Calculated properties

Formula, Symmetry, Theory, Remark, Result, experiment
HgSO4, Pmn21, PBE+D3, -, unit-cell parameter a 6.616 Å; b-axis length 4.860 Å; c lattice constant 4.912 Å, "a = 6.572, b = 4.778, c = 4.812 Å (diffraction, on the paper's own axes)"
Rb4Ge(P2S6)2, C2/c, rVV10, -, unit-cell parameter a 12.138 Å; b-axis length 7.992 Å; c lattice constant 23.650 Å; interaxial angle β 99.53 deg, -
RbCuZrSe3, Cmcm, PBE0, -, unit-cell parameter a 3.914 Å; b-axis length 15.424 Å; c lattice constant 10.216 Å, "a = 3.895 Å (single crystal, 293 K, single-crystal X-ray diffraction, on the paper's own axes)"
Ca5(BO3)3F, Cm, DFT-PBEsol, -, unit-cell parameter a 8.091 Å; b-axis length 15.992 Å; c lattice constant 3.514 Å; interaxial angle β 100.61 deg, "a = 8.129, b = 16.051, c = 3.539 Å (diffraction structure determination, on the paper's own axes)"
wurtzite-derived Zn2PN3, -, optB88-vdW, -, unit-cell parameter a 9.381 Å; b-axis length 5.485 Å; c lattice constant 4.984 Å, "a = 9.418, b = 5.44, c = 4.948 Å (powder X-ray diffraction, on the paper's own axes)"
hcp Os, -, DFT (LDA), -, unit-cell parameter a 2.716 Å; c lattice constant 4.289 Å, "a = 2.733, c = 4.319 Å (hcp, 298 K)"
rock-salt NaI, -, DFT-r2SCAN, -, unit-cell parameter a 6.458 Å, a = 6.47 Å (298 K)
NbCo3, P63mc, DFT-HSE06, -, unit-cell parameter a 4.720 Å; c lattice constant 16.416 Å, -
AlBr3, P21/c, revTPSS, it relaxed far from the starting structure, unit-cell parameter a 7.683 Å; b-axis length 10.629 Å; c lattice constant 10.394 Å; interaxial angle β 95.03 deg, -
Ni2SiO4, Fd-3m, RPBE, -, unit-cell parameter a 8.201 Å, "a = 8.044 Å (296 K, diffraction)"
YAu2, I4/mmm, DFT-HSE06, -, unit-cell parameter a 3.731 Å; c lattice constant 9.021 Å, "a = 3.691, c = 8.959 Å (MoSi2 type)"
tetragonal V5Si3, -, rVV10, -, unit-cell parameter a 9.416 Å; c lattice constant 4.739 Å, "a = 9.431, c = 4.756 Å (tetragonal)"